First-principles data

Q: What does PBEsol give for Ca3Gd2Mg3 (space group R-3m, No. 166) (-1.2% equibiaxial strain in (0001))?
A: The lattice constant a is 5.524 Å, the lattice constant c is 27.57 Å, the density is 3.471 g/cm³, the mean distance to the nearest neighbour is 3.234 Å, the shortest distance from Ca to its first shell of neighbours is 3.348 Å and the longest distance from Ca to its first shell of neighbours is 3.797 Å.

Q: What does PBEsol give for ilmenite-type MnNiO3 (-1.6% equibiaxial strain in (11-20))?
A: The lattice constant a is 4.797 Å, the lattice constant c is 13.13 Å, the density is 6.064 g/cm³, the mean distance to the nearest neighbour is 1.864 Å, the shortest distance from Mn to its first shell of neighbours is 1.846 Å and the longest distance from Mn to its first shell of neighbours is 1.939 Å.
When unstrained MnNiO3 (ilmenite, R-3) is measured, a = 4.905 Å (298 K).

Q: What does PBEsol give for PtVSi (space group P63/mmc)?
A: The lattice constant a is 4.203 Å, the lattice constant c is 5.293 Å, the density is 11.24 g/cm³, the mean distance to the nearest neighbour is 2.500 Å, the shortest distance from Si to its first shell of neighbours is 2.427 Å and the longest distance from Si to its first shell of neighbours is 2.764 Å.

Q: What does PBE give for Br3CsCu2 (space group Cmcm, No. 63) (-3.6% equibiaxial strain in (001))?
A: The lattice constant a is 10.28 Å, the lattice constant b is 13.23 Å, the lattice constant c is 5.510 Å, the density is 4.430 g/cm³, the mean distance to the nearest neighbour is 2.665 Å and the shortest distance from Cs to its first shell of neighbours is 3.675 Å.
Experiment gives Br3CsCu2 (Cmcm) a = 9.871, b = 12.348, c = 5.813 Å (diffraction, on the paper's own axes).

Q: What does PBE give for hcp cobalt (space group P63/mmc, No. 194)?
A: The lattice constant a is 2.493 Å, the lattice constant c is 4.024 Å, the density is 9.034 g/cm³ and the mean distance to the nearest neighbour is 2.474 Å.
In the lab, Co (P63/mmc) shows a = 2.507, c = 4.07 Å (hcp, 298 K, average of several determinations) and a density of 8.85 g/cm³ (ε, hexagonal).

Task: estimate the PBEsol result for Mn3Al (space group I4/mmm) (-1% biaxial strain in the (001) plane).
Answer: lattice constant a 3.714 Å, lattice constant c 6.910 Å, density 6.681 g/cm³, mean distance to the nearest neighbour 2.536 Å, shortest distance from Al to its first shell of neighbours 2.536 Å and longest distance from Al to its first shell of neighbours 2.626 Å

Task: estimate the LDA result for CoMnNi3Pt3 (space group P-4m2, No. 115).
Answer: lattice constant a 3.621 Å, lattice constant c 7.366 Å, density 15.05 g/cm³ and mean distance to the nearest neighbour 2.542 Å

Task: estimate the r²SCAN result for antimony(V) oxide (space group P21/c, No. 14) (-0.8% equibiaxial strain in (100)).
Answer: lattice constant a 9.849 Å, lattice constant b 4.809 Å, lattice constant c 7.150 Å, density 6.769 g/cm³, mean distance to the nearest neighbour 1.934 Å and shortest distance from O to its first shell of neighbours 1.879 Å
As measured, unstrained Sb2O5 (C2/c) has a density of 6.7 g/cm³.

Q: What does PBE give for Al2GaN3 (space group P3m1, No. 156)?
A: The lattice constant a is 3.157 Å, the lattice constant c is 15.30 Å, the density is 4.166 g/cm³ and the mean distance to the nearest neighbour is 1.916 Å.

Q: What does PBEsol give for tungsten mononitride (space group P63mc, No. 186) (ε_[0001] = +2%, uniaxial)?
A: The lattice constant a is 5.639 Å, the lattice constant c is 5.854 Å, the density is 16.30 g/cm³, the mean distance to the nearest neighbour is 2.161 Å, the shortest distance from W to its first shell of neighbours is 2.156 Å and the longest distance from W to its first shell of neighbours is 2.228 Å.
In the lab, unstrained WN (phase not stated) shows a density of 15940 kg/m³.

Task: estimate the PBEsol result for bismuth nickelate (space group R3c, No. 161).
Answer: lattice constant a 5.425 Å, lattice constant c 13.06 Å, density 9.445 g/cm³, mean distance to the nearest neighbour 2.022 Å, shortest distance from Bi to its first shell of neighbours 2.369 Å and longest distance from Bi to its first shell of neighbours 2.389 Å

Task: estimate the PBE result for ordered Ge0.25Si0.75O2 (space group Cmmm, No. 65).
Answer: lattice constant a 6.046 Å, lattice constant b 6.098 Å, lattice constant c 5.500 Å, density 4.666 g/cm³, mean distance to the nearest neighbour 1.791 Å and shortest distance from Si to its first shell of neighbours 1.773 Å

Q: What does PBEsol give for Na2Mg2CSe (space group Pmm2)?
A: The lattice constant a is 4.052 Å, the lattice constant b is 4.606 Å, the lattice constant c is 6.983 Å, the density is 2.364 g/cm³ and the mean distance to the nearest neighbour is 2.455 Å.

Task: estimate the PBE result for rhombohedral lanthanum chromium oxide.
Answer: lattice constant a 5.551 Å, lattice constant c 13.30 Å, density 6.704 g/cm³ and mean distance to the nearest neighbour 2.069 Å
Measurements on it find a = 5.53, c = 13.354 Å (diffraction). Measurements on LaCrO3 (Pnma) find a density of 6.65 g/cm³ (theoretical full density).

Q: What does r²SCAN give for Ni2Cu3Al3 (space group C2/m) (-1.5% biaxial strain in the (010) plane)?
A: The lattice constant a is 8.430 Å, the lattice constant b is 3.998 Å, the density is 6.736 g/cm³, the mean distance to the nearest neighbour is 2.392 Å and the shortest distance from Ni to its first shell of neighbours is 2.379 Å.

Task: estimate the PBEsol result for 2H-zinc(II) selenide.
Answer: lattice constant a 3.979 Å, lattice constant c 6.540 Å, density 5.345 g/cm³, mean distance to the nearest neighbour 2.441 Å, shortest distance from Zn to its first shell of neighbours 2.441 Å and longest distance from Zn to its first shell of neighbours 2.446 Å
Measurements on ZnSe (P63mc) find a = 4.003, c = 6.54 Å (single crystal) and a density of 5.28 g/cm³ (wurtzite).

Q: What does PBE give for AlN2W (space group P3m1, No. 156) (-1.5% equibiaxial strain in (0001))?
A: The lattice constant a is 2.952 Å, the lattice constant c is 5.850 Å, the density is 8.982 g/cm³, the mean distance to the nearest neighbour is 1.898 Å, the shortest distance from Al to its first shell of neighbours is 1.838 Å and the longest distance from Al to its first shell of neighbours is 1.877 Å.

Task: estimate the PBE result for MnHfO3 (space group R3c) (-0.75% biaxial strain in the (0001) plane).
Answer: lattice constant a 5.343 Å, lattice constant c 14.58 Å, density 7.776 g/cm³, mean distance to the nearest neighbour 2.057 Å, shortest distance from Hf to its first shell of neighbours 2.050 Å and longest distance from Hf to its first shell of neighbours 2.149 Å

Task: estimate the PBEsol result for η-AuSn4 (space group Ccce, No. 68) (-1.5% equibiaxial strain in (001)).
Answer: lattice constant a 6.450 Å, lattice constant b 11.56 Å, lattice constant c 6.531 Å, density 9.165 g/cm³, mean distance to the nearest neighbour 2.847 Å and shortest distance from Sn to its first shell of neighbours 2.847 Å
As measured, AuSn4 (Ccce) has a = 6.547, b = 11.757, c = 6.496 Å (X-ray diffraction, on the paper's own axes). As measured, unstrained AuSn4 (η, PtSn4 type, Aea2) has a density of 9.2 g/cm³.

Q: What does LDA give for TaNbN2 (space group P3m1)?
A: The lattice constant a is 3.125 Å, the lattice constant c is 5.983 Å, the density is 9.906 g/cm³ and the mean distance to the nearest neighbour is 1.964 Å.

Task: estimate the PBEsol result for CdInNi2Zr (space group Cmmm, No. 65) (ε_[001] = +0.5%, uniaxial).
Answer: lattice constant a 9.503 Å, lattice constant b 9.828 Å, lattice constant c 3.559 Å, density 8.709 g/cm³, mean distance to the nearest neighbour 2.571 Å and shortest distance from Cd to its first shell of neighbours 2.700 Å

Task: estimate the PBE result for iron(III) oxide (space group R-3c, No. 167) (ε_[0001] = -2%, uniaxial).
Answer: lattice constant a 4.820 Å, lattice constant c 13.05 Å, density 6.058 g/cm³, mean distance to the nearest neighbour 1.896 Å, shortest distance from Fe to its first shell of neighbours 1.896 Å and longest distance from Fe to its first shell of neighbours 1.962 Å
As measured, unstrained Fe2O3 (hexagonal, R-3c) has a density of 5.25 g/cm³ (298 K). As measured, unstrained Fe2O3 (α (hematite), R-3c) has a = 5.038, c = 13.78 Å (powder, X-ray diffraction).

Q: What does PBEsol give for Cu2GeSiSr2 (space group Pmm2, No. 25)?
A: The lattice constant a is 4.102 Å, the lattice constant b is 4.608 Å, the lattice constant c is 7.101 Å, the density is 4.986 g/cm³ and the mean distance to the nearest neighbour is 2.658 Å.

Task: estimate the PBE+D3(BJ) result for copper(I) tetrabromoaluminate (space group Cmmm, No. 65).
Answer: lattice constant a 8.356 Å, lattice constant b 9.471 Å, lattice constant c 3.720 Å, density 4.628 g/cm³ and mean distance to the nearest neighbour 2.515 Å